Simulation summary

- KScO2 (P63/mmc): LDA (remark: without LO-TO splitting) highest zone-center phonon 614 cm⁻¹
- Sc2OSeF2 (R-3m): r2SCAN (remark: without LO-TO splitting) highest zone-center phonon 620 cm⁻¹
- Na2Hf2O5 (C2/m), +1.5% strain along [100], no Poisson relaxation: r2SCAN (remark: without LO-TO splitting) highest zone-center phonon 796 cm⁻¹
- Ti3VC2N2 (P4mm): PBEsol (remark: without LO-TO splitting) highest zone-center phonon 701 cm⁻¹
- anticotunnite Li2O, (001) biaxial strain, ε = +1.2%: r2SCAN+D3(BJ)-ATM (remark: without LO-TO splitting) highest zone-center phonon 691 cm⁻¹; vs experimental value: unstrained Li2O (antifluorite, Fm-3m): highest zone-centre phonon = 520 cm⁻¹ (powder, Raman spectroscopy)
- In2Al2PAs3 (R3m), +1.12% [1-100]/[11-20] shear strain: PET-OMat-S+D3(BJ) (machine-learned potential) (remark: without LO-TO splitting) highest zone-center phonon 369 cm⁻¹
- NaYOsH6 (F-43m): HSE06 (remark: without LO-TO splitting) highest zone-center phonon 2006 cm⁻¹
- SrCuTeF (P4/nmm), +2.4% [100] uniaxial strain: PBEsol (remark: without LO-TO splitting) highest zone-center phonon 267 cm⁻¹
- Y4ZrNbZn6 (C2/m): SevenNet-l3i5 (machine-learned potential) (remark: without LO-TO splitting) highest zone-center phonon 185 cm⁻¹
- C2H3AgClN (P21/m), under an applied pressure of 3 GPa: r2SCAN+D3(BJ) (remark: without LO-TO splitting) highest zone-center phonon 3134 cm⁻¹
- Mg6SO3Se2 (P1): PBEsol (remark: without LO-TO splitting) highest zone-center phonon 546 cm⁻¹
- Ba2CuAuO4 (P4/mmm), under biaxial strain of -3% in the (100) plane, other dimensions fixed: r2SCAN (remark: without LO-TO splitting) highest zone-center phonon 659 cm⁻¹